compound; space group; case; measured; method; remark; V/N [A^3/atom]
calcite-type MgCO3; -; -; volume 9.31 Å³/atom (297 K, diffraction); r2SCAN; -; 9.2
Hf2ZrC3; I4/mmm; -; -; rSCAN; -; 12.6
ordered Hf0.25Ti0.75B2; P6/mmm; -; -; PBEsol; -; 8.8
TaTiAl6; Cmmm; -; -; RPBE; -; 16.1
fluorite-type CoSi2; -; P = 5 GPa; CoSi2 (Fm-3m) at ambient pressure: volume 12.87 Å³/atom (diffraction); vdW-DF-cx; -; 12.5
CrC2; P6222; -; -; SevenNet-l3i5 (machine-learned potential); doubtful: it relaxed to a cell whose proportions differ from the given one's by over 8%; 7.8
Al; Fm-3m; -1% uniaxial strain along [001]; unstrained Al (Fm-3m): volume 16.41 Å³/atom (diffraction); PBEsol; -; 16.1
zinc-blende ZnSe; F-43m; -2% uniaxial strain along [001]; unstrained ZnSe (F-43m): volume 22.55 Å³/atom (diffraction); PBE; -; 23.7